Q: What does optB88-vdW give for CaPb2 (space group P63/mmc, #194)?
A: The ΔE_f is -0.3 eV/atom.

In the lab, SnS2 (P-3m1) shows a formation enthalpy of -153.6 kJ/mol (hexagonal, 298.15 K).
Task: estimate the PBE+D3(BJ) result for 2H-SnS2 (space group P-3m1, #164).
Answer: ΔE_f -0.6 eV/atom

Task: estimate the DFT (PBE) result for Zr2PtNiSn2 (space group R3m, #160) ([1-100] axis strained uniaxially by +3%).
Answer: hole conductivity effective mass (directional harmonic mean) 0.562 mₑ, E_strained − E_unstrained 9.133 meV per atom and longitudinal stress in uniaxial tension (+) or compression (−) 4.719 GPa

Q: What does GFN1-xTB (tight binding) give for TiW2NbS8 (space group P3m1) (-2% biaxial strain in the (0001) plane)?
A: The volume per atom is 16 Å3/atom.

Task: estimate the optB88-vdW result for NbP (space group P-6m2).
Answer: D(E) averaged from about 0.2 eV below to about 0.2 eV above E_F 0.353 states/eV per atom and average Fermi velocity 2.878 10⁵ m/s

Task: estimate the PET-MAD-S 1.6 (machine-learned potential) result for HfSi5N8 (space group I-4, #82) ([001] axis strained uniaxially by +0.8%).
Answer: E_strained − E_unstrained 0.329 meV per atom and longitudinal stress in uniaxial tension (+) or compression (−) 1.319 GPa

Task: estimate the DFT (PBE) result for WOS (space group Cmmm, #65).
Answer: D(E) averaged from about 0.2 eV below to about 0.2 eV above E_F 0.346 states/eV per atom

When CdTe (F-43m) is measured, the volume is 34.01 Å³/atom (diffraction).
Task: estimate the DFT (PBEsol) result for wurtzite CdTe.
Answer: volume per atom 34 Å3/atom

Task: estimate the DFT (PBE) result for CoPtCu6 (space group P-6m2, #187) (biaxial ε_∥ = +1.5%, (0001) plane).
Answer: out-of-plane strain normal to (0001) -1.121 %

Q: What does vdW-DF-C09 give for KLiNb2O6 (space group R3, #146) (remark: doubtful: it includes the strain energy of another functional's geometry)?
A: The ΔE_f is -2.7 eV/atom.

When ZrSiO4 (zircon, I41/amd) at ambient pressure is measured, the electronic permittivity is 3.84 (at optical frequencies, approximate).
Q: What does DFT (PBEsol) give for ZrSiO4 (space group F-43m) (at 1.5 GPa)?
A: The lowest Γ-point phonon frequency excluding acoustic modes (imaginary reported as negative) is -50.83 cm-1 and the relative permittivity ε_r (electronic contribution, averaged over directions) is 2.314.

Q: What does DFT (PBE) give for VWO5 (space group Amm2, #38)?
A: The D(E) averaged from about 0.2 eV below to about 0.2 eV above E_F is 0.315 states/eV per atom, the spin polarization ratio near the Fermi energy is 75.39 % and the maximum site-projected spin moment is 0.662 μB.